Calculated properties

## KIn5Se8 [C2/m]
r2SCAN+rVV10 results
formation energy: -0.81 eV/atom

## SnPd₂As [P2₁/c], (100) face, sites: 2
RPA, on RPBE's structures results
adsorption energy of CO in the RPA: -0.27 eV

## SnFe₅ [C2/m], (31-1) face
DFT-r2SCAN results
surface energy: 1.94 J/m2

## W₄Zr₉B [P6₃/mmc]
DFT (LDA) results
shear modulus: 45 GPa
Young's modulus: 123 GPa

## spinel ZnIn2O4 [Fd-3m]
DD-RSH-CAM with spin-orbit coupling results
calculated excess of the least direct gap over the band gap by DD-RSH-CAM: 0.02 eV

## Zr₃Te₂ [I4/mmm], (001) face
DFT-r2SCAN results
work function: 4.17 eV

## ZnZr₄Si [P4/mcc], (102) face
DFT-r2SCAN results
work function: 3.44 eV

## InKSe₂ [I-42d]
DFT-HSE06 results
calculated least direct gap: 2.26 eV
calculated band gap with spin-orbit coupling: 2.22 eV
experiment: InKSe2 (C2/c): band gap 2.71 eV (film, UV/visible spectroscopy), optical gap 2.71 eV (at an unstated temperature, from a Tauc plot of absorption, on a film)

## Bi₂O₃ [P-42₁c], Si_Bi defect
a hydrogen-like model (on r2SCAN's band mass) results
remark: a hydrogen-like estimate
defect's donor level by HSE06, below the conduction-band bottom: 0.00 eV
defect's deepest level by HSE06, from the nearer band edge: 0.00 eV

## Ca2Ni6As5 [I4/mmm]
DFT-r2SCAN results
volume: 15.6 Å³/atom

## NiTlS [P4/nmm]
r2SCAN+rVV10 results
remark: the magnetic order is undecided
largest atomic moment: 0.31 μB
magnetisation: 0.08 T
size of the spin polarisation at Fermi level: 18 %
lead of parallel spins over the best other order: 1 meV per magnetic atom

## PrLiP [P6₃/mmc]
r2SCAN+rVV10 results
volume: 19.9 Å³/atom

## Hf5Si4 [P41212], interstitial F
SCAN results
binding energy of one added F atom: 2.84 eV
volume that one added F atom takes up: 8.7 Å³
change of the cell's net moment with one F atom added: 0.00 μB

## Sc₃AsTe₃ [P2₁/m], (001) face
DFT-r2SCAN results
adsorption energy of whole H2O in r2SCAN: -0.88 eV

## In₃Sc₁₀Te₃ [P-62m]
r2SCAN+rVV10 results
bulk modulus: 75 GPa

## Bi₂Si₃O₉ [P6₃/m], (10-10) face
r2SCAN+rVV10 results
semilocal ionisation energy: 7.71 eV
semilocal electron affinity: 3.50 eV